Simulation summary

Calculations on Ni2CuAl in I4/mmm with r²SCAN yield an enthalpy of formation of -0.38 eV per atom. As measured, Ni2CuAl (alloy, Pm-3m) has a formation enthalpy of -155.6 kJ/mol (high-temperature direct reaction calorimetry).

Calculations on Cu4TiTe4 in P-43m with r²SCAN yield an enthalpy of formation of -0.34 eV per atom.